First-principles data

We ran GW (G0W0 from r²SCAN) on BiKSe2 (#160) and found that its calculated direct band gap is 2.189 eV. As measured, BiKSe2 (alloy, Fm-3m) has a band gap of 0.84 eV (diffuse reflectance).

When AuPdCa2 (#65) is calculated with DFT (r2SCAN), the lattice constant a is 5.048 Å, the unit cell dimension b is 5.052 Å, the unit cell dimension c is 7.067 Å, the ρ_calc is 7.067 g/cc, the mean nearest-neighbour (NN) spacing is 3.067 Å and the Pd–neighbour distance averaged over the 8 closest atoms is 3.053 Å.

When the (11-20) surface of Ag2Cu5 (R-3m) (5.3 Å film) is calculated with DFT-LDA, the electron work function is 4.72 eV.

When the CoIr3 (100) surface (#44) (5.4 Å thick layer) is calculated with HSE12s (remark: doubtful: it includes the strain energy of another functional's geometry), the surface energy is 3.05 J m⁻².